Co3Sn2S2 (R-3m): calculated and measured properties

Highest zone-center phonon (calculated without LO-TO splitting)
- lab: 385.1 cm⁻¹ (Helicity-resolved Raman scattering at room temperature)
- calculated, DFT-r2SCAN: 420 cm⁻¹